DFT results

Formula  Symmetry  System  experiment  Functional  Remark  Result
tetragonal CuBe2InS4  I-42m  -  -  r2SCAN, averaged at 300 K, over all directions  -  average hole effective mass 1.02 m₀
orthorhombic Y2NiGe4  Amm2  ISPIN = 1  -  r²SCAN  -  mean atomic volume 19.3 A^3/atom
rhombohedral Y6VO12  R-3  -  -  a search for hops corrected in HSE06 (with a learned potential, which alone relaxed some or all structures)  here with no correction for the supercell's size  HSE06 migration barrier of interstitial Cu along the lowest-energy path 1.911 eV
monoclinic Pt7In3  C2/m  -  -  r²SCAN  -  bulk modulus K 203 GPa
hexagonal Ca3SiO5  P63mc  -  -  GW (G₀W₀@r2SCAN)  -  theoretical VBM–CBM gap 5.27 eV
orthorhombic BaLaCuS3  Pnma  -  -  HSE  -  theoretical VBM–CBM gap 1.92 eV
hexagonal Sc3Rh2In3  P-62m  -  -  r2SCAN+rVV10  -  net spin moment 0.00 μ_B/atom
tetragonal La5Pd2Sb (001)  I4/mcm  -  -  r²SCAN  -  r2SCAN E_ads(H2S, molecular) -0.70 eV
NP-LaPtSn  -  -  -  r2SCAN+rVV10  -  G-modulus 39 GPa; E-modulus 104 GPa
trigonal DyTh2  P-3m1  -  -  r2SCAN+D4  4f moments left out  net spin moment 0.00 μ_B/atom
cubic TaSn  P213  -  -  r²SCAN  -  net spin moment 0.00 μ_B/atom
NaAlSiO4  P213  -  NaAlSiO4 (nepheline, hexagonal, P63): density 2.623 g/cm³ (298 K)  r²SCAN  -  density 2.39 g/cc; decomposition energy (negative if stable) 18 meV/atom; cohesive energy (E_coh) 5.92 eV atom⁻¹
Ho5AsS4  Immm  (103) surface  -  r²SCAN  -  WF 2.58 eV
Cu2HgGeSe2S2  C2  interstitial O  -  r2SCAN, against HSE06's band edges  -  acceptor ionisation energy (EA − EV) 0.62 eV; depth of the defect's deepest level from the nearer band edge 0.14 eV
orthorhombic Sr3Pd4Sb4  Immm  -  -  r²SCAN  -  net spin moment 0.00 μ_B/atom
CuPt-ordered In2SbAs  R3m  -  -  r2SCAN+rVV10  -  crystal elongation from the Wulff construction 1.05; flatness of the equilibrium crystal habit 1; area fraction of the dominant facet family in the Wulff shape 46 %; mean specific surface energy of the Wulff polyhedron 0.59 J m-2; formation energy ΔEf for a 5 nm crystallite -0.105 eV atom⁻¹; sphericity (Wulff construction) 0.93
orthorhombic Sc7Pd2Te2  Imm2  -  -  r²SCAN  -  bulk modulus K 78 GPa
tetragonal Ca3Ti2O7  I4/mmm  -  Ca3Ti2O7 (Cmc21): band gap 3.94 eV (single crystal, 300 K, optical absorption)  r²SCAN  -  theoretical VBM–CBM gap 2.29 eV
orthorhombic K2SnO3  Pnma  -  -  HSE  -  theoretical smallest valence-to-conduction band separation at the same k-point 3.93 eV; theoretical band gap including spin-orbit coupling 3.93 eV
LaNiGeN  P4/nmm  -  -  r²SCAN  the magnetic order is undecided  net spin moment 0.00 μ_B/atom
SrMgAg2  Pmma  -  -  r²SCAN  -  G-modulus 13 GPa; E-modulus 36 GPa
rhombohedral Cd4ZnS5  R3m  substitutional Bi on the S site  -  r2SCAN, against HSE06's band edges  -  defect donor level below the conduction band edge 1.35 eV; acceptor ionisation energy (EA − EV) 1.53 eV; depth of the defect's deepest level from the nearer band edge 0.84 eV; defect emission peak energy 1.13 eV; classical barrier for nonradiative carrier capture 0.79 eV
monoclinic SnGeTe2  Pm  -  -  r²SCAN  -  ΔHf -0.13 eV atom⁻¹
monoclinic Y5SiTe4 (31-2)  C2/m  -  -  r²SCAN  -  r2SCAN E_ads(NH3, molecular) -1.04 eV